Calculations on the (001) surface of CdAs2 (P21/c) (12.3 Å film) with PET-OMAD-S (machine-learned potential) yield a γ_surf of 0.4 J m-2.
With HSE12s, we obtain for Y₃PtIn₃Sn₂ (No. 189) a calculated energy band gap of 0.0 eV.
Calculations on In₃Ga₃Al₄P₆Sb₄ (No. 8) with HSE06 hybrid DFT (remark: doubtful: it includes the strain energy of another functional's geometry) yield an enthalpy of mixing ΔH_mix from the R3m end members In₃Al₂P₃Sb₂ and Ga₃Al₂P₃Sb₂ of 3.880 meV per atom.
Calculations on Sn2TiO4 (P42/mbc) with revPBE0 yield a calculated width of the largest electronic gap close to EF of 2.711 eV and a calculated occupied-unoccupied gap of 2.711 eV. As measured, it has a band gap of 1.5 eV (powder, surface photovoltage spectroscopy).